First-principles data

crystal, space group, system, theory, remark, result, observed
InWO4F, "C2/m, no. 12", "P_O center (site 1 of 3), substitution level 1/16", optB88-vdW, doubtful, computed maximum gap around the Fermi energy 1.550 eV, -
Ag2In2GeO6, "C2/m, no. 12", "N_O center (4-fold site), substitution level 1/18", r2SCAN+D3(BJ), -, substitutional energy 4.4 eV, -
MgZrPdCu, "F-43m, no. 216", "(110)-oriented surface, film 9.1 angstroms in thickness", r²SCAN, -, average distance from each atom to its closest neighbor 2.676 Å; film thickness (nucleus to nucleus) 6.949 Å; minimum interatomic distance 2.623 Å, -
Bi6Se2S4Te3, "Cm, no. 8", -, r2SCAN+D3(BJ), -, cell volume per atom 29 Å3/atom, -
TiPt4Se5Te5, "P3m1, no. 156", -, HSE06+D3(BJ), -, N(E) within ~0.4 eV of EF 0.291 states/eV per atom; spin polarisation near the Fermi level 10.64 %; highest spin moment of any atom 0.116 μB, -
CoPtNi3, "R3m, no. 160", "(11-20)-oriented surface, film 6.4 angstroms in thickness", EAM (force field), -, γ_surf 2.3 J/m^2, -
diindium pentatelluride, "C2/m, no. 12", "two-dimensional structure, N = 4 layers", LDA, -, computed minimum direct band gap 1.054 eV, -
Pt2Al3, P-3m1, -, r2SCAN+rVV10, doubtful: it includes the strain energy of another functional's geometry, formation energy from the elements -1.1 eV/atom, "formation enthalpy -475 kJ/mol, or -0.9846 eV/atom (quoted from the de Boer and Pretorius compilations)"
Sc4RhPd3, "P4/mmm, no. 123", -, GGA-PBEsol, -, computed E_gap 0.0 eV, -
Pt4Cu3Al3, P3m1, "neutral Pt vacancy (next to 4 Al and 4 Cu), 30-atom cell", HLE17, -, N(E) within ~0.4 eV of EF 0.328 states/eV per atom, -
scrutinyite-type stannic oxide, -, "Re-on-Sn substitution, sublattice concentration 1/8", r²SCAN, -, lattice parameter a 4.709 Å; cell parameter along the b axis 5.736 Å; lattice constant c 5.243 Å; average of the 6 shortest interatomic distances from the doping site 2.031 Å; volume change per atom -0.531 %, -
titanium aluminide, "P3m1, no. 156", "Ta_Ti center (site 1 of 5), substitution level 1/20", r2SCAN-L, doubtful: it includes the strain energy of another functional's geometry, substitutional energy 0.3 eV, -
Y3SbO7, "Cmcm, no. 63", "Sn_Sb center, substitution level 1/4", r²SCAN, -, lattice parameter a 7.408 Å; cell parameter along the b axis 10.53 Å; lattice constant c 7.468 Å; average of the 6 shortest interatomic distances from the doping site 2.051 Å; volume change per atom 0.257 %, -
Sc2Ge, "P4/nmm, no. 129", "(100)-oriented surface, film 10.1 angstroms in thickness", GGA-PBEsol, -, γ_surf 1.4 J/m^2, -
Pb2CdSnTe4, "P4mm, no. 99", "(110)-oriented surface, film 12.6 angstroms in thickness", r²SCAN, -, average distance from each atom to its closest neighbor 2.994 Å; film thickness (nucleus to nucleus) 9.907 Å; minimum interatomic distance 2.882 Å, -
CaPd4P2, "P42/mnm, no. 136", "(001)-oriented surface, film 7.4 angstroms in thickness", GGA-PBEsol, -, work function Φ 4.3 eV, -